DFT results

Ti₂N [P3̄1m, #162] / DFT-r2SCAN / density ρ: 4.99 g/cm^3 / energy of cohesion: 6.11 eV/atom / DOS at the Fermi level: 0.70 per eV per atom [expt.: Ti2N (P42/mnm): density = 4.91 g/cm³ (X-ray density)]
Bi2NbO5Cl [P4mm] / r²SCAN+rVV10 / density ρ: 6.86 g/cm^3 / decomposition energy (negative if stable): 160 meV per atom / energy of cohesion: 4.93 eV/atom
Zr₅ZnSn₃ [P6₃/mcm, #193] / DFT-PBE / average volume per atom: 21.5 A^3/atom
AgCoF3 [R-3c] / r²SCAN+U / average volume per atom: 12.5 A^3/atom
TiOBr [Pmmn] / r²SCAN+U+rVV10 / maximum on-site magnetic moment: 0.68 μ_B / magnetic polarization J: 0.00 T / energy advantage of parallel spin alignment over the best alternative arrangement: -5 meV per magnetic atom
beta-GaAlO₃ / DFT-HSE06 / computed direct band gap: 5.20 eV [expt.: GaAlO3 (alloy, R-3c): band gap = 6.45 eV (film, XPS energy-loss onset)]
Tl₂PdBrF₃ [Amm2, #38] / DFT-r2SCAN / average volume per atom: 22.1 A^3/atom
Ac2O3 [P-3m1] / r²SCAN+rVV10 / formation energy: -3.66 eV/atom
Na₂CdGeSe₄ [Pc, #7] / r²SCAN+rVV10 / computed direct band gap: 2.12 eV
Na₂Sn₃ [P2₁/m, #11] / DFT-r2SCAN / computed energy gap: 0.00 eV
Zr₂B₂Bi [P6̄m2, #187] / DFT-r2SCAN / net magnetization: 0.00 μB/atom
Cu₆SnWS₈ [P4̄m2, #115] / DFT-HSE06 / computed energy gap: 0.58 eV
Li3Zn2B2O5(BO3) [Cm] / DFT-r2SCAN / average volume per atom: 9.7 A^3/atom
CdZnSiTe4 [I-4] / DFT-r2SCAN / net magnetization: 0.00 μB/atom
Cs₃FeS₃ [P6₃/m, #176] / DFT-r2SCAN / net magnetization: 0.00 μB/atom
MnCuZn₂Sb₂ [P4̄m2, #115] / DFT-r2SCAN / formation energy: -0.06 eV/atom
NbNiAs₂ [Pnma, #62] / DFT-r2SCAN / density ρ: 7.70 g/cm^3 / decomposition energy (negative if stable): 164 meV per atom / energy of cohesion: 4.59 eV/atom / DOS at the Fermi level: 0.39 per eV per atom
AcFe₂Si₂ [I4/mmm, #139] / DFT-r2SCAN / maximum on-site magnetic moment: 2.37 μ_B / magnetic polarization J: 0.00 T / magnitude of the spin polarization at the Fermi level: 0.0 %
K₃RuO₄ [P1̄, #2] / DFT-r2SCAN / net magnetization: 0.38 μB/atom
YCrO₄ [I4₁/a, #88] / PBE+U / computed energy gap: 0.31 eV
LiCo₅ [Cmmm, #65] / DFT-r2SCAN / density ρ: 7.69 g/cm^3 / decomposition energy (negative if stable): 72 meV per atom / energy of cohesion: 4.14 eV/atom / DOS at the Fermi level: 0.75 per eV per atom
Tl₂MnPdF₆ [P4/mmm, #123], transition: Néel / PBE force theorem, mean field / MFA Néel temperature from force-theorem Jij: 732 K
CoNi3Ge3Sb [Pm] / DFT-r2SCAN / formation energy: -0.17 eV/atom
CuZn(OH)₃Cl [P2₁/m, #11] / r²SCAN+rVV10 / average volume per atom: 10.9 A^3/atom
Cu₂GeS₃ [P3₁, #144] / DFT-r2SCAN / formation energy: -0.41 eV/atom [expt.: Cu2GeS3 (Cc): formation enthalpy = -226 kJ/mol (298 K, EMF)]
Li₅Co₃N₃ [P6̄2m, #189] / DFT-r2SCAN / average volume per atom: 11.4 A^3/atom
dolomite-type MgCd(CO₃)₂ / DFT-HSE06 / computed direct band gap: 6.50 eV
TlLuO₂ [R3̄m, #166] / r²SCANh / formation energy: -2.55 eV/atom
WMoOBr₃Cl₄ [P1, #1] / DFT-HSE06 / Eg^HSE06: 1.40 eV
V4Fe3Ir4Be5 [P-43m] / DFT-r2SCAN / formation energy: -0.39 eV/atom
Hg₂S [Cmcm, #63] / r²SCAN+rVV10 / computed energy gap: 1.27 eV
EuIrAgH₆ [F4̄3m, #216] / DFT-r2SCAN / density ρ: 8.09 g/cm^3 / decomposition energy (negative if stable): -1 meV per atom / energy of cohesion: 3.32 eV/atom